Calculated properties

At the r2SCAN level, monoclinic PbCd₃S₄ (Cm) shows a theoretical lowest direct bandgap of 2.286 eV.

According to r2SCAN, Sr2SSe (P4/mmm) (-1.5% biaxial strain in the (110) plane) has a theoretical lowest direct bandgap of 2.685 eV.

Experiment gives MgSiN2 (Pna21) a smallest direct gap of 6.35 eV (film, optical transmittance). At the r2SCAN+D3(BJ) level, orthorhombic magnesium silicon nitride (uniaxially strained by +1.2% along [100]) shows a theoretical lowest direct bandgap of 5.114 eV.

Measurements on unstrained ZnS (zinc blende, F-43m) find a band gap of 3.68 eV (direct, bulk). At the HISS level, cubic zinc sulphide (+4.5% shear, axes [110] and [001]) shows a theoretical lowest direct bandgap of 3.772 eV, an E_strain of 6.481 meV per atom and a shear stress σs of 2.359 GPa.

Experiment gives AgCuIn2Se4 (alloy, I-42d) a band gap of 1.14 eV (film, optical absorption). According to PBEsol0, tetragonal AgCuIn₂Se₄ (I4̄) (P = 4 GPa) has a theoretical lowest direct bandgap of 1.480 eV.

At the HSE06 level, cubic LiMgRhH₆ (F4̄3m) shows a theoretical lowest direct bandgap of 5.147 eV.

According to r2SCAN, rhombohedral MgZnS₂ (R3̄m) has a theoretical lowest direct bandgap of 2.829 eV.

At the B3LYP level, orthorhombic sulphur dioxide (P2₁2₁2₁) (P = 8 GPa) shows a theoretical lowest direct bandgap of 4.040 eV.

In the lab, Sc2Se3 (Fddd) shows a band gap of 2.13 eV. At the HSE06 level, rhombohedral scandium(III) selenide (R3̄) shows a theoretical lowest direct bandgap of 2.088 eV.

According to r2SCAN, orthorhombic B₄PAs₂Sb (Pmm2) ((100)-plane biaxial strain: +1%) has a theoretical lowest direct bandgap of 0.816 eV.

At the SCAN0 level, K3NaMoWO8 (P3m1) (+0.5% uniaxial strain along [11-20]) shows a theoretical lowest direct bandgap of 7.400 eV.

According to vdW-DF-C09, Pb2MgSnTe4 (R3m) has a theoretical lowest direct bandgap of 0.574 eV.

At the HSE06 level, orthorhombic CsRb₃Sr₂Ca₂As₄ (Fmm2) (P = 0.5 GPa) shows a theoretical lowest direct bandgap of 1.972 eV.

According to evGW0@PBEsol, GeTiO4 (Cc) (+1% biaxial strain in the (100) plane) (remark: doubtful: the step to a band edge, which was taken from another method's bands, may not hold here) has a theoretical lowest direct bandgap of 7.246 eV.

According to LDA, trigonal ScGaAl₂N₄ (P3m1) (uniaxially strained by -0.5% along [0001]) has a theoretical lowest direct bandgap of 3.046 eV.

According to HSE06, monoclinic SrCa₄O₅ (C2/m) ((001)-plane biaxial strain: -1.6%) has a theoretical lowest direct bandgap of 5.417 eV.

According to r2SCAN50+SOC, rhombohedral MgLa₂SiO₆ (R3̄) has a theoretical lowest direct bandgap of 8.845 eV.

As measured, unstrained MgTe (F-43m) has a band gap of 3.5 eV (quoted in the Experimental column of Table 1). At the HSE06+D3(BJ) level, rhombohedral magnesium telluride (R3̄m) ((0001)-plane biaxial strain: +0.5%) shows a theoretical lowest direct bandgap of 2.822 eV.

At the r2SCAN level, tetragonal B₄CO₄ (I4̄) (P = 2.5 GPa) shows a theoretical lowest direct bandgap of 6.412 eV.

According to r2SCAN+D4, Li2CsI3 (P-4m2) (at 4 GPa) has a theoretical lowest direct bandgap of 4.493 eV.

At the HSE06@PBE level, rock-salt CsF (Fm-3m) (+1.5% biaxial strain in the (001) plane) shows a theoretical lowest direct bandgap of 7.663 eV.

At the DD-r2SCANH level, monoclinic CdBiS₂I (C2/m) shows a theoretical lowest direct bandgap of 2.608 eV.

At the GW (G0W0@HSE06) level, rhombohedral RbLaIn₂Br₆ (R3) shows a theoretical lowest direct bandgap of 5.421 eV.

According to DD-RSH-CAM, trigonal Pb₂SrS₃ (P3̄m1) has a theoretical lowest direct bandgap of 1.783 eV.

According to PBEsol, triclinic AgAuN₄Te₂ (P1̄) (uniaxially strained by +0.75% along [010]) has a theoretical lowest direct bandgap of 0.909 eV.

At the DD-RSH-CAM level, tetragonal HfTa₂WO₁₀ (P4mm) shows a theoretical lowest direct bandgap of 4.530 eV.

According to HSE06, orthorhombic Ga₂AlNP₂ (Imm2) (P = 8 GPa) has a theoretical lowest direct bandgap of 1.297 eV.

In the lab, BP (F-43m) shows a smallest direct gap of 4.25 eV (film, photo- and electroreflectance). At the r2SCANh level, zinc-blende boron phosphide (+1.5% shear, axes [110] and [001]) shows a theoretical lowest direct bandgap of 4.043 eV, an E_strain of 1.665 meV per atom and a shear stress σs of 3.053 GPa.

When unstrained ZnSnAs2 (I-42d) is measured, the band gap is 0.73 eV. According to evGW@r2SCAN, chalcopyrite zinc tin arsenide ((001)-plane biaxial strain: -1%) has a theoretical lowest direct bandgap of 0.686 eV.

According to PBEsol, tetragonal AcZn₂PN₄ (I4̄2m) has a theoretical lowest direct bandgap of 1.805 eV.

According to HSE06+D3(BJ), triclinic In₂IClBr₄ (P1) has a theoretical lowest direct bandgap of 3.408 eV.

At the HISS level, hexagonal LaLiO₂ (P6₃/mmc) shows a theoretical lowest direct bandgap of 5.430 eV.